Simulation summary

Ga₅AlN₅As [P3, trigonal], neutral vacant N site (site 3 of 3), 36-atom cell, from the pure elements by rMS-RPBEl (remark: doubtful: the cell isn't fully relaxed) → E_form 2.42 eV
Sr2MgBi2 [Cmc21] by r²SCAN+SOC → electron effective mass 0.07 mₑ
Mn₃Co [P6₃/mmc, hexagonal], Fe-for-Mn substitution, 1 in 18 by mBEEF → near-Fermi-level density of states (DOS, window half-width ≈ 0.4 eV) 1.070 states/eV per atom
delafossite PdCoO₂, Rh-for-Pd substitution, 1 in 7 by hybrid DFT (HSE06) → substitution energy 0.17 eV
IrSn₂, film, in (311) orientation,, about 8 Å thick by vdW-DF-cx → near-Fermi-level density of states (DOS, window half-width ≈ 0.2 eV) 0.758 states/eV per atom
Co2Te2ClBr [Pmm2] by hybrid DFT (HSE06) → net magnetic moment μ 0.04 μ_B/atom
Cs₂SnBr₄I₂ [I4/mmm, tetragonal] by DFT (LDA) → theoretical band gap 0.85 eV [experimental value: Cs2SnBr4I2 (alloy, Fm-3m): optical gap 1.63 eV (film, UV-vis-NIR absorption edge)]
La₂Pd₆B [P3̄m1, trigonal], neutral native B interstitial, 27-atom cell by DFT (PBEsol) → near-Fermi-level density of states (DOS, window half-width ≈ 0.4 eV) 0.299 states/eV per atom